Computed values

HfZrN in Cmmm (at 8 GPa) was studied in MACE-MPA-0 (machine-learned potential), where its V/N equals 15.3 Å³ per atom.
Within PBE+D3(BJ), WMoS2Se2 in P3m1 is found to have a V/N of 18.5 Å³ per atom.
TaNbW2O8 (tantalum niobium tungsten oxide) in Cmm2 was studied in PET-OMat-S (machine-learned potential) (remark: doubtful: it relaxed to a cell whose proportions differ from the given one's by over 8%), where its V/N equals 12.6 Å³ per atom.
Within DFT-PBEsol, diamond (C) (biaxial ε∥ = -2%, (001) plane) is found to have a V/N of 5.4 Å³ per atom. Measurements on unstrained C (Fd-3m) find a volume of 5.67 Å³/atom (diffraction).